Simulation summary

Task: estimate the MS2 result for MnGa4 (No. 229).
Answer: local spin moment on Mn 1.31 μB
When MnGa4 (Im-3m) is measured, the ordered moment is 0.8 μB (cubic PtHg4 type, for Mn, 1.5 K, neutron powder diffraction).

Task: estimate the vdW-DF3-opt2 result for GaN.
Answer: formation energy per atom -0.6 eV/atom
In the lab, it shows a formation enthalpy of -100 kJ/mol.

Task: estimate the r2SCAN0 result for Tl2CeP2S7 (P21/c).
Answer: net magnetization 0.1 μ_B/atom

Q: What does B3LYP give for Fe2Ge3 (No. 116)?
A: The formation energy per atom is 0.3 eV/atom.